First-principles data

A neutral Mg vacancy in MgZnO2 (space group R-3m) (64-atom cell, from the pure elements) was studied in SevenNet-l3i5 (machine-learned potential), where its defect formation energy equals 5.43 eV.
Within DFT (PBEsol), the (100) surface of D023 ZrAl$_{3}$ (space group I4/mmm) (thickness t = 6.0 Å) is found to have a density of states N(E) averaged over approximately E$_{F}$ ± 0.2 eV of 0.683 states/eV per atom.
The (001) surface of powellite (CaMoO$_{4}$) (thickness t = 8.7 Å) was studied in DFT (PBE), where its calculated smallest direct gap equals 3.328 eV. In the lab, bulk CaMoO4 (I41/a) shows a band gap of 3.87 eV (powder, optical band gap).
Within DFT-LDA, the (001) surface of GaAl$_{2}$As$_{3}$ (space group Immm) (thickness t = 16.8 Å) is found to have a surface energy per unit area of 0.95 J m-2.
Within vdW-DF-cx, the (100) surface of TiVO$_{4}$ (space group P-42$_{1}$m) (thickness t = 6.8 Å) is found to have a workfunction of 5.22 eV.
Ba$_{2}$ZnBiSb (space group Ima2) was studied in DFT (PBE), where its mass per unit volume equals 5.894 g/cc, its average nearest-neighbor distance ⟨d$_{NN}$⟩ equals 3.070 Å, its unit-cell edge length a equals 7.135 Å, its lattice parameter b equals 14.43 Å, its lattice parameter c equals 7.341 Å and its average distance between Bi and its 2 nearest neighbours equals 2.887 Å.
A scandium-on-calcium substitution (Sc$_\text{Ca}$) in CaMgF$_{4}$ (space group P4/mmm) (sublattice concentration 1/4) was studied in vdW-DF2 (remark: doubtful: it includes the strain energy of another functional's geometry), where its substitution energy equals 2.02 eV.
An ultrathin sheet of MoSeS was studied in DFT-LDA, where its E$_{f}$ equals -0.89 eV per atom.
Within DFT (PBE), TiSi$_{3}$O$_{8}$ (space group Immm) (remark: doubtful: it includes the strain energy of another functional's geometry) is found to have a TiO$_{2}$–SiO$_{2}$ mixing energy (P42/mnm endmembers as reference) of 64.30 meV per atom.
ordered Sc$_{0.5}$In$_{0.5}$N (space group C2/m) was studied in DFT (PBEsol), where its atomic volume equals 11.9 Å3/atom.
Within DFT (PBE), the (11-20) surface of CdSiCTe (space group P3m1) (thickness t = 3.9 Å) is found to have an electron affinity of 3.53 eV.
Within DFT (PBE), Hf substituting for Y in YSeH (space group P-6m2) (under +0.5% of biaxial strain in the (0001) plane (on the ordered crystal's own axes), 1 in 8) is found to have a unit-cell edge length a of 3.863 Å, a lattice parameter c of 3.860 Å, an average distance from the dopant site to its 3 nearest neighbors of 2.018 Å and a volume change per atom of -1.261 %.
Within r2SCAN+D4, an ultrathin sheet of antimonselite (Sb$_{2}$Se$_{3}$) (2 monolayers) is found to have an electron affinity of 4.23 eV. Experiment gives Sb2Se3 (Pnma) an electron affinity of 4.15 eV.
Within DFT (PBE), CaH$_{2}$ (space group P4$_{2}$/mnm) is found to have a Voigt–Reuss–Hill shear modulus of 13.13 GPa, a modulus of elasticity (Hill average) of 35.38 GPa, an elastic modulus C$_{11}$ of 39.00 GPa, an elastic modulus C$_{12}$ of 37.21 GPa, an elastic modulus C$_{13}$ of 27.18 GPa and an elastic modulus C$_{33}$ of 102.3 GPa.
Within DFT (PBE), an ultrathin sheet of ordered Sn$_{0.5}$Ge$_{0.5}$Te$_{0.25}$Se$_{0.75}$ is found to have a mixing energy relative to isostructural SnGeSe$_{2}$ and SnGeTe$_{2}$ sheets of 26.27 meV per atom.
alpha-cristobalite SiO$_{2}$ (space group P4$_{3}$2$_{1}$2) was studied in DFT (r2SCAN), where its E$_{f}$ equals -3.01 eV per atom. When it is measured, the formation enthalpy is -909 kJ/mol (α-cristobalite, 298 K).
The (10-10) surface of wurtzite GaAs (space group P63mc) (7.0 Å film) was studied in DFT (PBE), where its calculated band gap equals 1.10 eV. As measured, bulk GaAs (F-43m) has a band gap of 1.43 eV (bulk).
An ultrathin sheet of BiSbS$_{3}$ (space group C2/m) (2 monolayers) was studied in DFT-LDA, where its cleavage energy equals 0.38 J m-2.
Within DFT (PBE), the (001) surface of CuAl$_{4}$ (space group I4/m) (thickness t = 7.9 Å) is found to have a density of states N(E) averaged over approximately E$_{F}$ ± 0.2 eV of 0.307 states/eV per atom.
A neutral Mo interstitial in Mo2S3Se (space group P-3m1) (36-atom cell, from the pure elements) was studied in PBE+D3(BJ), where its defect formation energy equals 3.16 eV.
ordered PtSi$_{0.75}$Ge$_{0.25}$ (space group Pm) was studied in MACE-MPA-0 (machine-learned potential), where its atomic volume equals 15.6 Å3/atom.
CsCl-type RuSi (space group Pm-3m) was studied in r2SCAN+rVV10, where its density of states N(E) averaged over approximately E$_{F}$ ± 0.4 eV equals 0.128 states/eV per atom.
Within r2SCAN+D3(BJ), the (001) surface of Li$_{9}$Bi$_{2}$Sb (space group Immm) (thickness t = 14.0 Å) is found to have a calculated smallest direct gap of 1.232 eV.
The (110) surface of rock-salt BaTe (space group Fm-3m) (thickness t = 9.8 Å) was studied in MACE-MPA-0 (machine-learned potential), where its surface energy per unit area equals 0.49 J m-2.